perovskite potassium magnesium fluoride (No. 221) by LDA (remark: the highest of several) -> longitudinal optical phonon frequency at the Γ point 595 cm-1
PtTe (No. 166) by B3LYP -> ΔHf -0.4 eV atom⁻¹
β-Ag8Se6Sn by MS2 (remark: it relaxed far from the starting structure) -> ΔHf -0.1 eV atom⁻¹; vs measured: formation enthalpy -320.4 kJ/mol (EMF with Ag4RbI5 solid electrolyte)
zinc-blende gallium phosphide by MS2 -> V/N 20 A^3/atom; vs measured: volume 20.24 Å³/atom (diffraction)